Simulation summary

Within r2SCAN+rVV10, K2PdAs2 in Cmcm is found to have a density of 3.82 g/cm³, a decomposition energy (negative if stable) of 18 meV per atom and an energy of cohesion of 3.08 eV/atom.
Within HSE06, TcAl$_7$Ag$_7$HF$_{32}$ in P1, No. 1 is found to have a calculated E$_g$ of 2.84 eV.
Within HSE06, ScBeB$_3$O$_7$ in C222$_1$, No. 20 is found to have a calculated E$_g$ of 6.24 eV.
Cs2Zr27Bi18N18 in P-6m2 was studied in r²SCAN, where its B$_0$ equals 44 GPa.
Within r²SCAN, Nb$_8$BaO$_{14}$ in P$\bar{3}$m1, No. 164 is found to have a B$_0$ of 210 GPa.
Within r²SCAN, a (0001)-oriented surface of Zr$_2$RbN$_3$ in P$\bar{3}$m1, No. 164 is found to have a vacuum work function of 1.59 eV.
Within r2SCAN+rVV10, Rb$_3$AsSe$_3$ in P2$_1$3, No. 198 is found to have a formation energy of -1.07 eV/atom.
Within r²SCAN, Na$_2$CaC$_2$O$_6$ in P$\bar{4}$, No. 81 is found to have a magnetic moment per atom of 0.00 μB/atom.
Within r²SCAN, the (110) surface of Sr16Bi8Sc7RhO48 in P-1 (remark: may be polar) is found to have an E$_{surf}$ of 1.19 J/m^2.
The $\mathrm{Cu_{i}}$ defect in Pb$_2$GeO$_6$ in P4$_2$/mnm, No. 136 was studied in r²SCAN, where its binding energy for single-Cu insertion equals 0.26 eV, its volume change on inserting one Cu atom equals 27.1 Å^3 and its net cell magnetic moment change ΔM for one added Cu atom equals 0.91 μ_B.
K$_{2}$ZnS$_{2}$ in Ibam, #72 was studied in HSE06, where its formation energy equals -1.19 eV/atom.
Measurements on Al2ZnSe4 (I-4) find a band gap of 3.52 eV (13 K, optical energy gap). spinel Al$_2$ZnSe$_4$ was studied in HSE06, where its calculated E$_g$ equals 2.50 eV.